Simulation summary

[GGA-PBEsol] ordered Mo0.5W0.5O3 (#99), [100] axis strained uniaxially by +3%: atomic volume = 14 Å³/atom
[PBE+D3(BJ)] ordered GaTe0.25Se0.75 (#156), biaxial ε∥ = -0.5%, (0001) plane: atomic volume = 26 Å³/atom
[r²SCAN] lithium tungsten oxide Li2W2O7 (#2), biaxial ε∥ = -1%, (001) plane: atomic volume = 12 Å³/atom; vs measured: unstrained Li2W2O7 (P-1): volume 12.26 Å³/atom (diffraction)
[GGA-PBEsol] titanium molybdenum silicide TiMoSi (#156): atomic volume = 16 Å³/atom
[LDA] MgSn2CdO4 (Pm): atomic volume = 16 Å³/atom
[MACE-MPA-0 (machine-learned potential)] delta′-NbN (P63/mmc): atomic volume = 11 Å³/atom; vs measured: volume 10.55 Å³/atom (diffraction)
[GGA-PBEsol] tungsten molybdenum silicide W2MoSi6 (#21), biaxial ε∥ = -2.4%, (100) plane: atomic volume = 13 Å³/atom
[PET-OMat-S (machine-learned potential)] rock-salt HgS (Fm-3m), at 8 GPa: atomic volume = 20 Å³/atom; vs measured: HgS (F-43m) at ambient pressure: volume 25.05 Å³/atom (diffraction)
[SevenNet-l3i5 (machine-learned potential)] Ag2BiO6P (#146), [0001] axis strained uniaxially by +1.2%: atomic volume = 13 Å³/atom
[rev-vdW-DF2] BInN2 (#8): atomic volume = 13 Å³/atom
[PET-OMat-S (machine-learned potential)] Ru2GeSi (P4/mmm): atomic volume = 13 Å³/atom
[GGA-PBE] magnesium titanium oxide MgTiO3 (#15): atomic volume = 13 Å³/atom; vs measured: MgTiO3 (R-3): volume 10.25 Å³/atom (diffraction)
[GGA-PBEsol] ordered In0.5Al0.5As (#216): atomic volume = 25 Å³/atom
[PET-OMat-S (machine-learned potential)] ordered Zr0.5Ti0.5WSi2 (#25), pressure: 16 GPa: atomic volume = 14 Å³/atom
[LDA] rock-salt AgF (Fm-3m), +2.4% uniaxial strain along [001]: atomic volume = 14 Å³/atom; vs measured: unstrained AgF (Fm-3m): volume 14.89 Å³/atom (diffraction)
[Stillinger-Weber (force field)] ordered Cd0.5Hg0.5S0.5Se0.5 (#160): atomic volume = 26 Å³/atom